First-principles data

| Compound | Symmetry | Case | observed | Theory | Remark | Result |
|---|---|---|---|---|---|---|
| Al3Nb2 | P4/m, #83 | in the Zr2Al3 lattice | - | LDA | - | electronic density of states near the Fermi level (within about 0.2 eV) 0.609 states/eV per atom |
| Hf2PdSi2 | Immm | - | - | HSEsol | - | lowest zone-center optical phonon frequency (negative if imaginary) 123.7 cm^-1 |
| CuPt4 | I4/m, #87 | -0.8% (001) biaxial strain | - | r²SCAN | - | cell parameter a 6.083 angstrom; unit-cell parameter c 3.937 angstrom; density ρ 19.24 g/cc; mean nearest-neighbour distance 2.689 angstrom; minimum first-shell coordination distance d_min of Cu 2.689 angstrom; maximum distance from Cu to its first-shell neighbors 2.759 angstrom |
| CdSeSnTe | P4mm, #99 | - | - | GGA-PBEsol | - | electronic density of states near the Fermi level (within about 0.2 eV) 0.220 states/eV per atom; average electron speed at the Fermi level 6.092 10⁵ m/s; Hill-averaged shear modulus GH 18.76 GPa; Hill-averaged Young's modulus 49.57 GPa; VRH Poisson's ratio 0.321; polycrystalline longitudinal sound velocity 3.250 km/s |
| BaGa2In2 | I4/mmm, #139 | at 6 GPa | - | AM05 | - | mean atomic volume 22.9 Å³/atom |
| Be4CdS5 | I-4m2, #119 | - | - | mBJ | - | calculated minimum vertical band gap 3.985 eV |
| N2OTi2 | I4/mmm, #139 | - | - | r²SCAN | - | density ρ 3.280 g/cc; mean nearest-neighbour distance 1.888 angstrom; cell parameter a 3.771 angstrom; unit-cell parameter c 9.953 angstrom; mean distance between the titanium site and the 5 closest atoms 1.965 angstrom |
| Cu3Au-type Ir3Zr | - | - | a = 3.943 Å (diffraction) | r²SCAN | - | density ρ 17.93 g/cc; mean nearest-neighbour distance 2.796 angstrom; cell parameter a 3.955 angstrom; mean distance between the zirconium site and the 12 closest atoms 2.796 angstrom |
| InRu2Al3 | P4/mmm | - | - | PET-OMAD-S (machine-learned potential) | doubtful: it relaxed to a cell whose proportions differ from the given one's by over 8%; without LO-TO splitting | maximum zone-center phonon frequency (no LO-TO splitting) 410 cm^-1 |
| hcp Ru | P63/mmc | - | volume = 13.55 Å³/atom (diffraction) | PET-OMAD-S (machine-learned potential) | - | mean atomic volume 13.3 Å³/atom |
| CNRu2Ti2 | Imm2, #44 | - | - | HSE | doubtful: it includes the strain energy of another functional's geometry | formation energy -0.57 eV atom⁻¹ |
| ZrSiO4 | F-43m | - | ZrSiO4 (phase not stated): formation enthalpy = -2022.1 kJ/mol (298 K) | SevenNet-l3i5 (machine-learned potential) | - | formation energy -2.98 eV atom⁻¹ |
| AlScZr2 | P4mm | - | - | AM05 | - | formation energy -0.22 eV atom⁻¹ |
| AgAsCl6Cs | C2, #5 | under uniaxial strain of +0.5% in the [001] direction | - | r²SCAN | - | lowest zone-center optical phonon frequency (negative if imaginary) 24.13 cm^-1 |
| AlMg2Pd2 | Immm, #71 | under uniaxial strain of +0.5% in the [001] direction | - | LDA | - | electronic density of states near the Fermi level (within about 0.2 eV) 0.362 states/eV per atom; energy relative to the unstrained structure 0.085 meV per atom; σ (uniaxial, tension positive) 0.442 GPa |
| Ag2AuF6Na3 | C2/m, #12 | biaxially strained by +1.6% in the (001) plane, cell otherwise fixed | - | r²SCAN | - | ε(0) 5.4 |
| CdSTe3Zn3 | R3m, #160 | - | - | r²SCAN | - | calculated minimum vertical band gap 1.325 eV |
| CoGe2 | Cmce | -0.75% biaxial strain in the (001) plane | - | r²SCAN+SOC | - | electronic density of states near the Fermi level (within about 0.4 eV) 0.384 states/eV per atom |
| Br4InKRb2 | P2/m, #10 | under uniaxial strain of +2% in the [001] direction | - | GGA-PBEsol | without LO-TO splitting | maximum zone-center phonon frequency (no LO-TO splitting) 118 cm^-1 |
| GaP4Sb3 | P3m1, #156 | - | - | HSE | - | calculated minimum vertical band gap 1.214 eV; hole eff. mass (directional harmonic avg.) 0.303 m0 |
| Mg4SSe3 | Pm-3m, #221 | at 6 GPa | - | GGA-PBEsol | - | lowest zone-center optical phonon frequency (negative if imaginary) 78.30 cm^-1; average lattice thermal conductivity at 300 K 15.99 W/m·K; average κL at 300 K (isotopically pure) 16.59 W/m·K |
| La2NiZn | Fm-3m, #225 | - | - | PET-OMat-S (machine-learned potential) | - | bulk modulus B 55 GPa |
| Rb2CdZrO4 | I-4 | on the lattice of K2CdZrO4 | - | GGA-PBEsol | - | calculated energy band gap 2.85 eV |
| AgCNO | P2_1/m, #11 | +2% (001) biaxial strain | unstrained AgCNO (P21/m): volume = 14.89 Å³/atom (diffraction) | r²SCAN+D3(BJ) | - | mean atomic volume 14.5 Å³/atom |